At the r2SCAN+rVV10 level, LiAsTe2 (I41/amd) shows a volume of 24.8 Å³/atom.
According to PBE, tetragonal barium beryllium nitride BaBe2N2 (I4/mcm) has a volume of 13.6 Å³/atom.
At the r2SCAN level, monoclinic intermetallic MoAl3 (C2/m) shows a volume of 15.0 Å³/atom. In experiments on MoAl3 (Cm), the volume is 15.11 Å³/atom (diffraction).
At the r2SCAN+U level, monoclinic lithium manganese fluoride LiMn2F6 (Pc) shows a volume of 11.6 Å³/atom.